| Compound | Symmetry | System | Method | Remark | Result | experiment |
|---|---|---|---|---|---|---|
| BeNaAs | P6_3/mmc | biaxial ε∥ = -1%, (10-10) plane | r²SCAN | without LO-TO splitting | top zone-centre optical mode 596 1/cm | - |
| Mo3Ti5C2N2 | C2 | - | AM05 | - | density of states within about 0.4 eV of the Fermi energy 0.635 states/eV per atom | - |
| PdMn7N2 | P4/mmm | - | GGA-PBEsol | not the ground state; doubtful | calculated electronic band gap 0.0 eV | - |
| SnSr3H2 | Cmcm | - | GGA-PBEsol | - | formation energy from the elements -0.6 eV/atom | - |
| VLaSrO4 | Cmmm | - | MACE-MPA-0 (machine-learned potential) | - | volume per atom 14 Å^3/atom | - |
| SrCuMn2F8 | Cmmm | - | MACE-MPA-0 (machine-learned potential) | without LO-TO splitting | top zone-centre optical mode 399 1/cm | - |
| YScO3 (yttrium scandate) | Pnma | +0.5% axial strain in the [100] direction | HSE | - | strong-absorption onset (α = 10 μm⁻¹) 6.640 eV; reflectivity at 589 nm 11.22 %; index of refraction at 589 nm 2.007; optical constant k at λ = 589 nm 0.000; index of refraction at 193 nm 2.694; optical constant k at λ = 193 nm 0.032 | - |
| Ta4V2C3N3 | P3m1 | lattice parameters set to V2W4C3N3 values | r²SCAN+rVV10 | - | density of states within about 0.4 eV of the Fermi energy 0.526 states/eV per atom | - |
| WZr6Sb2 | P-62m | - | PET-OMat-S (machine-learned potential) | without LO-TO splitting | top zone-centre optical mode 204 1/cm | - |
| BiAuCs2 | Cmcm | - | HSE | - | calculated direct gap Eg,dir 1.340 eV; direction-averaged hole mass mh (harmonic mean) 1.357 m0 | - |
| SnTiS2Se2 | P-3m1 | - | PBE0 | - | calculated direct gap Eg,dir 1.727 eV | - |
| ilmenite-type calcium stannate | - | +2.25% shear deformation between [1-100] and [11-20] | BEEF-vdW | - | strong-absorption onset (α = 10 μm⁻¹) 4.207 eV; reflectivity at 589 nm 11.28 %; index of refraction at 589 nm 2.011; optical constant k at λ = 589 nm 0.000; index of refraction at 193 nm 2.276; optical constant k at λ = 193 nm 0.475 | - |
| RuNi2Al3 | P4/mmm | - | PBEsol+DMFT | - | largest persistent d-electron local moment in the paramagnet 0.059 μ_B; maximum instantaneous local moment of a d shell 1.344 μ_B; quasiparticle mass renormalisation 1.145 | - |
| AuNi2Ti | P4/mmm | - | mBEEF | - | density of states within about 0.2 eV of the Fermi energy 1.237 states/eV per atom; Fermi-surface average of vF 1.866 10⁵ m/s | - |
| Cu2SrGeS4 | P3_221 | - | r²SCAN | - | volume per atom 21 Å^3/atom | Cu2SrGeS4 (P32): volume 20.81 Å³/atom (diffraction) |
| NbWCN | P4/mmm | lattice parameters set to CrNbCN values | GGA-PBEsol | - | ⟨dNN⟩ 2.095 Å; average W-site bond length (6 nearest neighbors) 2.148 Å | - |
| In8Al2P8BiSb | Pm | biaxial ε∥ = -1%, (010) plane | vdW-DF2 | - | volume per atom 29 Å^3/atom | - |
| MgSnF6 | P-31c | - | SevenNet-0 (machine-learned potential) | - | formation energy from the elements -2.9 eV/atom | - |
| Sc2Ti2O7 | Fd-3m | - | HSE | - | calculated direct gap Eg,dir 3.986 eV | - |
| AlPt2Ti | P4/mmm | - | vdW-DF3-opt2 | - | lowest optical phonon frequency at Γ (imaginary shown as negative) 77.60 1/cm | - |
| wurtzite-derived Zn2PN3 | - | +2.4% strain along [100], no Poisson relaxation | HSE | - | calculated electronic band gap 4.0 eV | unstrained Zn2PN3 (Cmc21): band gap 3.8 eV (powder, 295 K, diffuse reflectance) |
| ZnPd2Ag | P4/mmm | relaxed from P4/mmm | GGA-PBEsol | - | calculated electronic band gap 0.0 eV | - |
| Mn3Mg3Se2Te4 | P3m1 | - | DFT-LDA | doubtful: it includes the strain energy of another functional's geometry | formation energy from the elements -0.3 eV/atom | - |
| MnSn2TaO8 | Imm2 | - | r²SCAN | - | volume per atom 12 Å^3/atom | - |
| C17H15AsO4 | P1 | - | HSE06+D3(BJ) | - | calculated direct gap Eg,dir 4.016 eV; direction-averaged hole mass mh (harmonic mean) 2.582 m0 | - |
| InZnCuSe3 | Cm | - | GGA-PBEsol | - | mass density 5.644 g/cc; ⟨dNN⟩ 2.430 Å; unit cell dimension a 13.44 Å; b-axis length 4.066 Å; unit-cell parameter c 5.715 Å; angle between the a and c axes of the conventional cell 115.1 deg | - |
| Cs2K4I5Br | Amm2 | +5.4% shear strain between [001] and [010] | HISS+SOC | - | electron effective mass m* 0.37 m0 | - |
| Al2V2FeMn3 | Fmmm | - | PBEsol+SOC | doubtful | density of states within about 0.2 eV of the Fermi energy 0.725 states/eV per atom; largest atomic spin magnetic moment 1.281 μ_B; max. abs. orbital moment on a single atom 0.027 μ_B | - |
| TiBi2CaO6 | R3 | under 8 GPa | TASK | - | calculated electronic band gap 3.7 eV | - |
| Pt3V | Pm-3m | under 6 GPa | MEAM (force field) | - | volume per atom 14 Å^3/atom | Pt3V (Pm-3m) at ambient pressure: volume 14.59 Å³/atom (diffraction) |
| Y2MgSiSe6 | R-3 | - | HSE | - | calculated electronic band gap 1.3 eV | - |
| C14H10Br4FeS9 | P-1 | - | rVV10 | - | volume per atom 16 Å^3/atom | volume 16.32 Å³/atom (296 K, diffraction) |